| compound | space group | system | method | remark | result | observed |
|---|---|---|---|---|---|---|
| MnFeTe2 | - | sheet, +2% uniaxial strain in its plane, at right angles to a shortest lattice vector, other dimensions held | PW91 | - | density of states within about 0.2 eV of the Fermi level 0.638 states/eV per atom; spin polarisation near the Fermi level 53.00 %; largest spin moment on one atom 2.114 μB | - |
| AlSb | F-43m | - | GGA-PBE | doubtful | static dielectric constant 13.3 | static permittivity 11 (300 K) |
| Cd5 Pb1 S3 Se3 | Cm, no. 8 | - | SevenNet-0+D3(BJ) (machine-learned potential) | - | volume 28.1 Å³/atom | - |
| Sr3Zr3In2N2 | P-4m2 | +2.4% biaxial strain in the (001) plane | GGA-PBEsol | - | strain normal to the (001) plane -1.269 % | - |
| Zr2TiN3 | P2/m | - | GGA-PBE | - | density of states within about 0.4 eV of the Fermi level 0.388 states/eV per atom | - |
| SnTi2N2O | I4mm | - | GGA-PBEsol | - | density of states within about 0.2 eV of the Fermi level 0.333 states/eV per atom | - |
| S6 Sn2 Zr1 | - | nanosheet, same cell size and shape as Sn₂GeS₆ | GGA-PBE | - | electron affinity 5.79 eV | - |
| Ge1 O8 Sn2 Ti1 | P-1, no. 2 | - | BLYP | - | calculated smallest direct gap 2.267 eV | - |
| Pd5 Pt3 Si8 | Pm, no. 6 | - | GGA-PBEsol | - | calculated band gap 0.00 eV | - |
| Co1 Mn1 P1 | P-62m, no. 189 | - | GGA-PBEsol | - | net magnetic moment 1.00 μB/atom | Co1 Mn1 P1 (Pnma): saturation moment per atom 1.01 μB (powder, magnetization) |
| Hf2 Mo1 N4 Zr1 | P3m1, no. 156 | - | PET-OMat-S (machine-learned potential) | - | volume 11.8 Å³/atom | - |
| Bi1 K1 Li6 O6 | R-3m, no. 166 | +0.5% strain applied along the [1-100] axis | PET-OMAD-S+D3(BJ) (machine-learned potential) | - | volume 10.2 Å³/atom | unstrained Bi1 K1 Li6 O6 (R-3m): volume 10.65 Å³/atom (293 K, diffraction) |
| Se1 Sn2 Te1 | Pmc2₁, no. 26 | - | GGA-PBE | doubtful: it includes the strain energy of another functional's geometry | formation energy -0.33 eV/atom | - |
| La2 O6 Ru1 V1 | P4/mmm, no. 123 | - | WC | - | spin polarisation near the Fermi level 64.61 % | - |
| Ag | C2/m | -1.2% biaxial strain in the (001) plane | EAM (force field) | doubtful | energy relative to the unstrained cell 1.259 meV/atom; mean in-plane stress, positive in tension -1.016 GPa | - |
| Ti2NBr | P-6m2 | +2% biaxial strain in the (0001) plane, other dimensions held | GGA-PBE | - | lowest optical phonon at the zone centre (negative if imaginary) 132.6 cm⁻¹ | - |
| fluorite-type SiO2 | Fm-3m | - | GGA-PBE | - | formation energy -1.54 eV/atom | SiO2 (phase not stated): formation enthalpy -910 kJ/mol (298 K) |
| Ga7 In1 Se8 | P3m1, no. 156 | - | PET-OMAD-S+D3(BJ) (machine-learned potential) | without LO-TO splitting | highest zone-center phonon frequency 304 cm-1 | - |
| Co1 Ni1 Pd1 Pt1 | Pm, no. 6 | - | PET-OMat-S (machine-learned potential) | without LO-TO splitting | highest zone-center phonon frequency 237 cm-1 | - |
| Hf1 Ti2 W8 Zr1 | P3m1, no. 156 | biaxial ε∥ = +2.4%, (0001) plane | GGA-PBE | - | volume 18.5 Å³/atom | - |
| Al1 Ga5 In2 N8 | P3m1, no. 156 | - | HSE06@PBE | - | calculated band gap 1.56 eV | - |
| Al6 Ni2 Pt1 Rh3 | P4mm, no. 99 | -2.25% (001) biaxial strain, out-of-plane dimension fixed | AM05 | - | density of states within about 0.4 eV of the Fermi level 0.357 states/eV per atom; energy relative to the unstrained cell 17.80 meV/atom; mean in-plane stress, positive in tension -10.35 GPa | - |
| In5GaAs6 | P31m | - | rev-vdW-DF2 | - | volume 28.1 Å³/atom | - |
| HfTa2Nb4N7 | Cm | +1% biaxial strain in the (001) plane | r²SCAN | - | density of states within about 0.4 eV of the Fermi level 0.339 states/eV per atom; energy relative to the unstrained cell 3.118 meV/atom; mean in-plane stress, positive in tension 4.606 GPa | - |